According to PET-OMat-S+D3(BJ) (machine-learned potential), AsCd2I (space group No. 160) has a bulk modulus of 26 GPa.

At the PET-OMat-S (machine-learned potential) level, Al2CuNi (space group No. 44) shows a bulk modulus of 119 GPa.

According to GFN1-xTB (tight binding), Ga2Al2SbAs3 (space group Cm) has a bulk modulus of 60 GPa.

At the PBE level, GeO8Si2Sn (space group No. 47) shows a bulk modulus of 220 GPa.

According to SevenNet-l3i5 (machine-learned potential), AgF2H (space group No. 166) has a bulk modulus of 42 GPa.

According to PBE+D3(BJ), GeSSe (space group No. 156) has a bulk modulus of 39 GPa.

At the PBE level, wurtzite SZn (space group No. 186) shows a bulk modulus of 69 GPa. Experiment gives it a bulk modulus of 76 GPa (single crystal).

At the PET-OMat-S (machine-learned potential) level, MgCd4Te5 (space group I-4m2) shows a bulk modulus of 34 GPa.

At the PBEsol level, GaSb (space group No. 216) (with the lattice vectors of InSb) shows a bulk modulus of 17 GPa. Experiment gives unstrained GaSb (zincblende, F-43m) a bulk modulus of 56 GPa.

At the SevenNet-l3i5 (machine-learned potential) level, Fe4N (space group No. 221) shows a bulk modulus of 549 GPa. In experiments on it, the bulk modulus is 144.4 GPa (cubic, powder, 300 K, synchrotron XRD in diamond anvil cell).

At the PET-OMat-S (machine-learned potential) level, AgCu2Sn (space group No. 187) shows a bulk modulus of 86 GPa.

According to MACE-MPA-0 (machine-learned potential), AlMo2TaW4 (space group No. 123) has a bulk modulus of 287 GPa.